DFT results

Ag3Al2La [P6/mmm, hexagonal], point defect Si_Al, 1 in 12 by DFT-HSE06 -> density of states within about 0.4 eV of the Fermi level 0.461 states/eV per atom
Ru4Ni [Immm], (001) surface, 19.6 Å film by DFT-HSE06 (remark: doubtful: it includes the strain energy of another functional's geometry) -> surface energy 2.77 J/m2
RuRhPt2Al4 [P4mm], neutral Al vacancy (next to 8 Pt), 32-atom cell, from the pure elements by MACE-MPA-0 (machine-learned potential) -> formation energy 1.28 eV
LaNbOP [P4/nmm, tetragonal] by PBEsol+DMFT -> largest lasting moment of a d shell in the paramagnet 0.190 μB, largest instantaneous moment of a d shell 1.720 μB
Co2RbSe2 [I4/mmm, tetragonal] by DFT-r2SCAN (remark: doubtful: it relaxed to a cell whose proportions differ from the given one's by over 8%) -> elastic constant C13 24.60 GPa, elastic constant C33 62.22 GPa, elastic constant C44 23.68 GPa, largest spin moment on one atom 2.230 μB, Poisson's ratio (Hill average) 0.247, longitudinal speed of sound in a polycrystal 3.656 km/s [experiment: ordered moment = 0.59 μB (single crystal, for Co, SQUID-VSM magnetisation)]
PtS4Se2Ta2 [C2/m, monoclinic] by r²SCAN+D3(BJ) -> density 7.694 g/cm³, mean distance to the nearest neighbour 2.423 Å, lattice constant a 12.18 Å, lattice constant b 3.305 Å, lattice constant c 9.964 Å, β of the conventional cell 114.9 °
As2GaIn2Sb (100) [I-4m2, tetragonal], 4.3 Å film by DFT-HSE06 -> electron affinity 3.85 eV
MnN4PZn2 [Fmm2, orthorhombic] by TM -> largest spin moment on one atom 3.543 μB
PdYZn (10-10) [P-62m, hexagonal], 18.7 Å film by r²SCAN+D3(BJ) -> work function 3.17 eV
strontium orthostannate [P4_2/ncm, tetragonal], point defect Se_O (site 2 of 3), 1 in 16 by r²SCAN+rVV10 -> substitution energy 5.36 eV
Ca3Ir2Zn3 [Cmcm] by DFT-r2SCAN -> volume 21.3 Å³/atom
In4Ir2Y3 [P-6, hexagonal], point defect Ir_Y[0], 27-atom cell, from the pure elements by GAM (remark: doubtful: it includes the strain energy of another functional's geometry) -> formation energy 2.82 eV
B2CNiRhY [I-4m2, tetragonal] by MACE-MPA-0 (machine-learned potential) -> bulk modulus 178 GPa
Ag2KO4Rb [Amm2, orthorhombic] by DFT-r2SCAN -> density 4.200 g/cm³, mean distance to the nearest neighbour 2.184 Å, lattice constant a 5.938 Å, lattice constant b 4.367 Å, lattice constant c 12.33 Å, mean distance from Rb to its 6 nearest neighbours 2.838 Å
Cu2ZnSiSe4 [Pmn21], Ga substituting for Zn, 1 in 4 by r²SCAN+D3(BJ)-ATM -> calculated widest gap near the Fermi level 0.485 eV, calculated gap between filled and empty levels 0.000 eV [experiment: undoped Cu2ZnSiSe4 (orthorhombic, wurtzite-derived, Pmn21): band gap = 2.2 eV]
CaFeO5Sb [C2/c, monoclinic], point defect V_Fe[0], 32-atom cell by PBEsol+U -> net spin moment of the cell 6 μB, largest spin moment on one atom 4.135 μB
Fe2Hf3Si4 [C2/m], (010) surface, 3.9 Å film by HSEsol -> magnetic moment 0.45 μB/atom
GaAl5As3Sb3 [P3m1], Ge substituting for As (next to 1 Al and 3 Ga), 1 in 12 by DFT-r2SCAN -> substitution energy 1.34 eV
As2PRb6Tl3 [C2, monoclinic] by MACE-MPA-0+D3(BJ) (machine-learned potential) -> formation energy -0.24 eV/atom
Ag2SnTe3 [Cc, monoclinic], point defect V_Ag[0] (site 1 of 2), 36-atom cell, from the pure elements by DFT-r2SCAN (remark: doubtful: it includes the strain energy of another functional's geometry) -> formation energy 0.31 eV
AuAsTe [P21/c], (100) surface, 12.3 Å film by PET-MAD-S 1.6 (machine-learned potential) -> surface energy 0.43 J/m2
PtSSe [Cm], sheet, 2 layers by rev-vdW-DF2 (remark: doubtful) -> ionization potential 5.57 eV
AsLa2Te (110) [P4/mmm, tetragonal], 12.5 Å film by DFT-PBEsol -> surface energy 0.51 J/m2
AlPtW6 [Pm-3, cubic] by DFT-r2SCAN -> calculated band gap 0.00 eV
Al2MgSe4 [P-42m, tetragonal], point defect S_Se, 1 in 16 by MACE-MPA-0 (machine-learned potential) -> substitution energy -0.25 eV
PtRuScSn [I-4m2, tetragonal] by DFT-PBEsol -> elastic constant C13 138.5 GPa, elastic constant C33 268.9 GPa, elastic constant C44 89.24 GPa, Poisson's ratio (Hill average) 0.298, longitudinal speed of sound in a polycrystal 5.028 km/s, transverse speed of sound in a polycrystal 2.697 km/s
Pb8S5Se3 [P2/m], neutral S vacancy (site 4 of 4), 32-atom cell by DFT-r2SCAN -> mean outward shift of the defect site's first shell of neighbours -0.048 Å, largest shift of a host atom 0.076 Å
BNU (100) [Cmcm, orthorhombic], 3.5 Å film by optPBE-vdW (remark: doubtful: it includes the strain energy of another functional's geometry) -> surface energy 2.59 J/m2
CoGeZr2 (001) [P2_1/m, monoclinic], 6.9 Å film by SOGGA -> work function 3.00 eV
CuGe2Mg3Sc3 (10-10) [P-62m, hexagonal], 12.1 Å film by DFT-r2SCAN -> work function 3.24 eV
AlNi2Ti2 [P4/mbm, tetragonal], point defect Cu_Ni, 1 in 12 by DFT-HSE06 (remark: doubtful: it includes the strain energy of another functional's geometry) -> substitution energy 0.72 eV
I7Nb3Te [P3m1, trigonal], two-dimensional crystal, 3 layers by HSE12s (remark: doubtful) -> ionization potential 3.98 eV